First-principles data

| formula | space group | case | observed | theory | calculated E_gap [eV] |
|---|---|---|---|---|---|
| orthorhombic GeO6Si2 | C222, #21 | at p = 8 GPa | - | HSE06@PBE | 6.7 |
| monoclinic ordered Mg0.5Cd0.25Zn0.25O | Pm, #6 | shear strain of +2.25% between the [001] and [010] directions | - | HSE06@PBE | 2.7 |
| chalcopyrite zinc silicon arsenide | I-42d, #122 | - | band gap 1.7 eV (chalcopyrite, 298 K) | HSE06@PBE | 1.8 |
| B1 zinc oxide | - | shear strain of +4.5% between the [110] and [001] directions | unstrained ZnO (P63mc): band gap 3.37 eV (300 K) | GW (G0W0 from PBE) | 1.8 |
| cubic STO | - | +2% biaxial strain parallel to (001) | unstrained SrTiO3 (Pm-3m): band gap 3.2 eV (powder, photoelectrochemical photocurrent spectrum) | hybrid DFT (HSE06) | 3.2 |
| tetragonal NbO6Sr2Ti | P4/mmm, #123 | shear strain of +2.25% between the [110] and [001] directions | - | DFT (r2SCAN) | 0.0 |
| monoclinic AlGa5P6 | Cm, #8 | - | - | revPBE | 1.4 |
| monoclinic ordered Cd0.75Zn0.25Se | Pm, #6 | - | - | DFT (PBEsol) | 0.6 |
| WGeSi | C2/m | - | - | DFT (r2SCAN) | 0.0 |
| tetragonal MnPt | P4/mmm, #123 | shear strain of +3% between the [100] and [001] directions | unstrained MnPt (P4/mmm): band gap 0 eV (metallic, no gap) | RPBE | 0.0 |
| InGaAl4As6 | P3m1 | on the lattice of InGaAl4P6 | - | PBE0@PBE | 2.0 |
| Fe2Pt3Ni3 | P4mm | -1% uniaxial strain along [001] | - | revTPSS | 0.0 |
| orthorhombic ordered Sn0.5Si0.5O2 | Cmmm, #65 | +2.4% biaxial strain parallel to (010) | - | HSEsol | 3.3 |
| ZnAl2P2I2 | R3m | at 1 GPa | - | r²SCAN+rVV10 | 0.0 |
| hexagonal BiEu3P | P-6m2, #187 | - | - | WC | 0.0 |
| Mg6LuSc | P-6m2 | - | - | rVV10 | 0.0 |
| TaW2Mo3 | Pm | +1.5% uniaxial strain along [100], other dimensions held | - | DFT (PBE) | 0.0 |
| cubic CsORb | F-43m, #216 | under biaxial strain of -1.5% in the (001) plane, other dimensions fixed | - | DFT (PBEsol) | 1.7 |
| tetragonal zircon BVO | I4_1/amd, #141 | - | - | hybrid DFT (HSE06) | 3.7 |
| tetragonal Ge2SrZn2 | I4/mmm, #139 | at p = 1.5 GPa | Ge2SrZn2 (I4/mmm) at ambient pressure: band gap 0 eV (metallic, no gap) | DFT (PBE) | 0.0 |
| monoclinic ordered In0.5Ga0.5As0.25Sb0.75 | Cm, #8 | +0.5% biaxial strain parallel to (001) | - | RPBE | 0.0 |
| β-diantimony tetroxide | C2/c, #15 | - | SbO2 (Pna21): band gap 3.26 eV (powder, UV-vis absorption at room temperature) | WC | 2.3 |
| PbAl2TiO6 | P4/mmm | - | - | HSEsol | 1.2 |
| rhombohedral Li2O6PTa | R3, #146 | - | - | DFT (PBE) | 3.3 |
| tetragonal ordered Ba0.5Sr0.5WO4 | I-4, #82 | +0.75% biaxial strain parallel to (001) | - | DFT-LDA | 4.3 |
| rhombohedral Al2BaHfO6 | R32, #155 | at p = 3 GPa | - | HSE06@PBE | 5.0 |
| tetragonal ordered PbZr0.5Ti0.5O3 | P4/mmm, #123 | - | - | DFT (PBE) | 1.7 |
| cubic copper(I) oxide (Cu2O) | Pn-3m, #224 | under biaxial strain of +1.5% in the (001) plane, other dimensions fixed | unstrained Cu2O (cuprite, Pn-3m): band gap 2.2 eV | HSE06+D3(BJ) | 1.9 |
| trigonal Ge2HfO8Si | P3m1, #156 | - | - | hybrid DFT (HSE06) | 5.1 |
| monoclinic CdO6Si2Sn | C2/c, #15 | +1.2% biaxial strain parallel to (001) | - | TPSS | 3.0 |
| monoclinic ordered LiGa0.5Al0.5O2 | C2/m, #12 | - | - | rSCAN | 5.7 |
| hexagonal C2PV | P6_3mc, #186 | - | - | revPBE | 0.0 |